[PBE] BaAs2 (Pc, No. 7): atomic volume = 30.3 A^3/atom; vs expt.: volume = 28.99 Å³/atom (diffraction)
[r2SCAN+rVV10] BaAl2Te4 (P4/nbm): atomic volume = 35.0 A^3/atom; vs expt.: volume = 34.77 Å³/atom (diffraction)
[r2SCAN] Ta3Si5P (C2, No. 5): atomic volume = 14.3 A^3/atom
[r2SCAN] In2NbS2 (R3m, No. 160): atomic volume = 22.2 A^3/atom
[r2SCAN+rVV10] K3Ac2Te4I (R-3m): atomic volume = 49.9 A^3/atom
[r2SCAN] Sc2PtAl3 (R-3m, No. 166): atomic volume = 17.2 A^3/atom
[PBE] BaSc2Ac2O7 (I4/mmm): atomic volume = 15.3 A^3/atom
[r2SCAN+rVV10] Tl4Ba3O5 (R3m, No. 160): atomic volume = 21.6 A^3/atom
[PBE] Mn7O12 (P-1, No. 2): atomic volume = 10.5 A^3/atom
[HSE06] Rb2Ni3Se4 (Fddd, No. 70): atomic volume = 25.6 A^3/atom
[r2SCAN] LiMgMn2S4 (Imma, No. 74): atomic volume = 17.0 A^3/atom
[PBE] TbIrGe (Pnma, No. 62): atomic volume = 19.1 A^3/atom